Calculated properties

ZrSi₃C₂Ge₂ (Pm) / PET-OMat-S (machine-learned potential) / volume per atom 15.4 Å3/atom
CdI2-type FeBr2 (P-3m1), -1% uniaxial strain along [11-20] / rev-vdW-DF2 / volume per atom 24.1 Å3/atom; vs observed: unstrained FeBr2 (P-3m1): volume 25.63 Å³/atom (293 K, diffraction)